Sr2MgI6 (#12)
functional: r2SCAN+rVV10
average volume per atom: 41.9 Å3/atom

V2MoO8 (#8)
functional: HSE
remark: doubtful: it relaxed to a cell whose proportions differ from the given one's by over 8%
average volume per atom: 14.2 Å3/atom
expt.: V2MoO8 (Cmm2): volume = 13.18 Å³/atom (diffraction)

CaSc2O4 (#227)
functional: r2SCAN+D3(BJ)
average volume per atom: 13.2 Å3/atom
expt.: CaSc2O4 (Pnma): volume = 12.20 Å³/atom (diffraction)

AgMn2InTe4 (#121)
functional: SevenNet-l3i5 (machine-learned potential)
average volume per atom: 33.5 Å3/atom

CaAg2 (#74)
functional: GGA-PBEsol
average volume per atom: 22.3 Å3/atom
expt.: volume = 23.05 Å³/atom (diffraction)

Ti3Sn (#221), -0.8% equibiaxial strain in (001)
functional: PET-OMat-S (machine-learned potential)
average volume per atom: 18.0 Å3/atom

Hf2ZrCN2 (#107)
functional: vdW-DF-cx
average volume per atom: 11.9 Å3/atom

alpha-Sn, +1.2% equibiaxial strain in (001)
functional: HSE
average volume per atom: 35.6 Å3/atom
expt.: unstrained Sn (Fd-3m): volume = 34.19 Å³/atom (diffraction)

LaLuScAg3 (I4/mmm)
functional: HISS
average volume per atom: 23.7 Å3/atom

Lu2RuAgC (#123)
functional: GGA-PBEsol
average volume per atom: 17.5 Å3/atom

KAgAsCl6 (#5)
functional: r2SCAN+SOC
average volume per atom: 29.3 Å3/atom

Hg2Be3S2Te3 (#44)
functional: PET-MAD-S 1.6 (machine-learned potential)
average volume per atom: 23.6 Å3/atom

La5Cu (P4/mmm)
functional: SevenNet-l3i5 (machine-learned potential)
average volume per atom: 33.0 Å3/atom

α-SnS (Pnma), -3% biaxial strain in the (001) plane
functional: SCAN+rVV10
average volume per atom: 24.3 Å3/atom
expt.: unstrained SnS (Pnma): volume = 24.31 Å³/atom (diffraction)

PO2 (#204)
functional: LDA
average volume per atom: 13.4 Å3/atom

CsBe4P3 (#123), external pressure of 8 GPa
functional: HSE
average volume per atom: 15.1 Å3/atom

ordered CuIn0.5Ga0.5SeS (#42), -2.25% strain applied along the [010] axis
functional: r²SCAN
average volume per atom: 21.2 Å3/atom

Ir2CoAl3 (P4/mmm)
functional: LDA
average volume per atom: 12.5 Å3/atom

CuHg2ScTe4 (#8)
functional: MACE-MPA-0 (machine-learned potential)
average volume per atom: 34.1 Å3/atom

Sn2SiGeO8 (I-4m2)
functional: GGA-PBEsol
average volume per atom: 11.1 Å3/atom

Ni5Sb (Cmmm)
functional: r²SCAN
average volume per atom: 11.8 Å3/atom

NaSbTe2 (#99)
functional: GGA-PBEsol
average volume per atom: 30.7 Å3/atom

Y2InC (R-3m)
functional: r²SCAN
average volume per atom: 22.9 Å3/atom

ordered K1.5Rb0.5S (#115), external pressure of 0.5 GPa
functional: GGA-PBEsol
average volume per atom: 33.3 Å3/atom